Calculated properties

formula  symmetry  system  experiment  functional  result
Mo6S8Sb  R-3  +4.5% biaxial strain in (0001), no Poisson relaxation  -  rev-vdW-DF2  density of states N(E) averaged over approximately E_F ± 0.4 eV 0.515 states/eV per atom
HfMn6Sn6  P6/mmm  +1.5% equibiaxial strain in (0001)  unstrained HfMn6Sn6 (P6/mmm): ordered moment 2.18 μB (for Mn, at 2 K, by neutron diffraction)  LAK  density of states N(E) averaged over approximately E_F ± 0.4 eV 0.647 states/eV per atom; spin polarization near the Fermi level -40.68 %; largest atomic spin magnetic moment 3.540 μB